crystal, space group, system, theory, result, experiment
Cs2TlBiBr6, Fm-3m, -, DFT (PBE), a 12.09 Å; mass per unit volume 4.357 g/cm³; ⟨d_NN⟩ 3.186 Å; shortest center-to-vertex distance in the Cs coordination polyhedron 4.276 Å; maximum first-shell bond length around cesium 4.276 Å, -
orthorhombic PdSn4, No. 68, uniaxial [001] strain of -0.5%, DFT (r2SCAN), a 6.474 Å; b 11.63 Å; length of lattice vector c 6.415 Å; mass per unit volume 7.994 g/cm³; ⟨d_NN⟩ 2.804 Å; shortest center-to-vertex distance in the Sn coordination polyhedron 2.804 Å, "PdSn4 (Ccce): a = 6.441 Å (298 K, Bond X-ray diffractometry, on the paper's own axes)"
rhombohedral InGaScAlO6, No. 146, uniaxial [0001] strain of -1.5%, DFT (PBE), a 5.239 Å; length of lattice vector c 13.71 Å; mass per unit volume 5.387 g/cm³; ⟨d_NN⟩ 1.980 Å; shortest center-to-vertex distance in the In coordination polyhedron 2.101 Å; maximum first-shell bond length around indium 2.317 Å, -
rhombohedral Ag2SiTeO6, No. 146, -, DFT-LDA, a 4.967 Å; length of lattice vector c 16.59 Å; mass per unit volume 6.569 g/cm³; ⟨d_NN⟩ 1.915 Å; shortest center-to-vertex distance in the Si coordination polyhedron 1.784 Å; maximum first-shell bond length around silicon 1.812 Å, -
monoclinic ZrTi3Si4, No. 6, -, DFT (PBE), a 5.099 Å; b 3.687 Å; length of lattice vector c 6.674 Å; mass per unit volume 4.595 g/cm³; ⟨d_NN⟩ 2.518 Å; angle β between the conventional lattice vectors a and c 90.61 °, -
rhombohedral CuTaO3, No. 167, pressurized to 6 GPa, DFT (PBEsol), a 5.137 Å; mass per unit volume 9.085 g/cm³; ⟨d_NN⟩ 1.959 Å; mean Ta-site bond distance (CN = 6) 1.987 Å, -
trigonal HfSi3C4, No. 156, pressurized to 15 GPa, DFT (r2SCAN), a 3.106 Å; length of lattice vector c 20.87 Å; mass per unit volume 5.921 g/cm³; ⟨d_NN⟩ 1.893 Å; shortest center-to-vertex distance in the C coordination polyhedron 1.833 Å; maximum first-shell bond length around carbon 2.125 Å, -
pyrochlore Lu2Hf2O7, Fd-3m, -, DFT (r2SCAN), a 10.36 Å; mass per unit volume 9.774 g/cm³; ⟨d_NN⟩ 2.111 Å, "Lu2Hf2O7 (disordered fluorite, Fm-3m): density = 9.4 g/cm³ (approximate value)"
monoclinic RuAl4, No. 12, pressurized to 10 GPa, DFT-LDA, a 8.818 Å; b 2.877 Å; length of lattice vector c 6.250 Å; mass per unit volume 5.093 g/cm³; ⟨d_NN⟩ 2.549 Å; mean Ru-site bond distance (CN = 12) 2.638 Å, -
AuBiZr2O6, P4/mmm, at 6 GPa, DFT (PBEsol), a 3.975 Å; length of lattice vector c 8.311 Å; mass per unit volume 8.655 g/cm³; ⟨d_NN⟩ 2.174 Å; shortest center-to-vertex distance in the Zr coordination polyhedron 2.024 Å; maximum first-shell bond length around zirconium 2.104 Å, -
rhombohedral Cs6OCl4, No. 167, (0001)-plane biaxial strain: -1%, DFT (PBE), a 13.42 Å; length of lattice vector c 17.01 Å; mass per unit volume 3.586 g/cm³; ⟨d_NN⟩ 3.113 Å; shortest center-to-vertex distance in the Cs coordination polyhedron 2.868 Å; maximum first-shell bond length around cesium 2.868 Å, "unstrained Cs6OCl4 (R-3c): a = 13.247, c = 16.58 Å (diffraction)"
orthorhombic YRe2SiC, No. 63, -, DFT (PBE), a 3.953 Å; b 10.93 Å; length of lattice vector c 7.277 Å; mass per unit volume 10.60 g/cm³; ⟨d_NN⟩ 2.211 Å; shortest center-to-vertex distance in the Si coordination polyhedron 2.478 Å, -